Calculated properties

Crystal & Space group & Case & Functional & Remark & Result & measured \\
\hline
Al1 In1 N5 Sc3 & Cm & - & GW (G0W0@PBEsol) & - & computed min. direct gap 2.844 eV & - \\
Ni1 Sb2 & Pnnm & +1.6% (010) biaxial strain & PET-MAD-S 1.6 (machine-learned potential) & - & strain energy 4.929 meV/atom; mean in-plane stress (negative in compression) 2.309 GPa & - \\
Al1 N1 & F-43m & - & DFT (LDA) & - & εs 8.4 & Al1 N1 (F-43m): static permittivity 8.07 (film, from the ellipsometric dielectric function) \\
Fe1 I1 Sb1 & Pmn21 & - & DFT-PBEsol & - & computed min. direct gap 0.420 eV & - \\
ordered Sn0.25Ge0.625Si0.125 & I-42m & +2% (001) biaxial strain & PET-OMAD-S (machine-learned potential) & - & strain energy 5.222 meV/atom; mean in-plane stress (negative in compression) 1.645 GPa & - \\
Cr1 Mo1 N2 & R-3m & - & SevenNet-0 (machine-learned potential) & not the ground state & lowest zone-centre optic mode frequency (negative when imaginary) 99.03 cm-1 & - \\
rock-salt ZrN & Fm-3m & - & PET-OMAD-S (machine-learned potential) & - & energy relative to the P63/mmc phase -38.16 meV/atom & - \\
Bi1 O2 & P42/mnm & external pressure of 4 GPa & DFT (r2SCAN) & - & atomic volume 15.0 Å³/atom & Bi1 O2 (P21/m) at ambient pressure: volume 23.80 Å³/atom (298 K, diffraction) \\
Al1 Co1 Nb1 & Amm2 & ε_[010] = -1%, uniaxial & DFT-PBEsol & - & length of lattice vector a 7.887 Å; length of lattice vector b 4.927 Å; lattice parameter c 8.395 Å; theoretical density 7.281 g/cm³; mean NN distance 2.484 Å; shortest Nb nearest-neighbour distance 2.689 Å & - \\
Mg1 O7 Zn6 & C2/m & - & DFT (r2SCAN) & - & electron band mass 0.23 m_e & - \\
Cd1 Se1 Sn1 Te1 & R3m & in the SnGeSeTe lattice & rVV10 & without LO-TO splitting & highest optical phonon frequency at Γ 133 cm-1 & - \\
ordered W0.5Mo0.5O3 & P21/m & ε_[001] = -1.5%, uniaxial & DFT-PBE & - & length of lattice vector a 6.734 Å; length of lattice vector b 5.352 Å; lattice parameter c 6.604 Å; theoretical density 5.436 g/cm³; mean NN distance 1.822 Å; shortest O nearest-neighbour distance 1.727 Å & - \\
wurtzite CdSe & - & B4-type starting model & HSE06@PBE & - & computed electronic band gap 1.37 eV & band gap 1.7 eV (bulk) \\
MoSTe & R3m & - & PET-OMat-S+D3(BJ) (machine-learned potential) & - & lowest zone-centre optic mode frequency (negative when imaginary) 159.1 cm-1 & - \\
Cd & R-3m & - & r2SCAN+D3(BJ) & doubtful & average Fermi velocity 15.21 10⁵ m/s & - \\
Ir4 La1 Sc1 & F-43m & - & DFT-PBE & doubtful: it includes the strain energy of another functional's geometry & E_f -0.64 eV per atom & - \\
Al1 In1 N4 Sc2 & Cmmm & - & PET-MAD-S 1.6 (machine-learned potential) & - & atomic volume 10.9 Å³/atom & - \\
Al1 As1 Fe1 Mn1 & P21 & - & DFT-PBEsol & - & length of lattice vector a 4.624 Å; length of lattice vector b 4.643 Å; lattice parameter c 4.677 Å; theoretical density 7.043 g/cm³; mean NN distance 2.349 Å; angle β between the conventional lattice vectors a and c 92.94 degrees & - \\
Al3 C2 Si1 & P63/mmc & - & SevenNet-l3i5 (machine-learned potential) & doubtful: it relaxed to a cell whose proportions differ from the given one's by over 8%; without LO-TO splitting & highest optical phonon frequency at Γ 683 cm-1 & - \\
CuTi & Pm-3m & on the lattice of CuZr & hybrid DFT (HSE06) & doubtful & net magnetization 0.64 Bohr magnetons per atom & - \\
rock salt InP & - & - & DFT (LDA) & - & compression modulus 89 GPa & bulk modulus 130 GPa (6-coordinate, high-pressure phase) \\
O1 S1 Zr1 & F-43m & - & DFT-PBE & - & electron band mass 0.48 m_e & - \\
Mg6PAs3 & R-3m & - & DFT-PBE & - & electron band mass 0.08 m_e & - \\
AlGa3B4N4As4 & P-6m2 & - & PBE+D3(BJ) & - & atomic volume 15.6 Å³/atom & - \\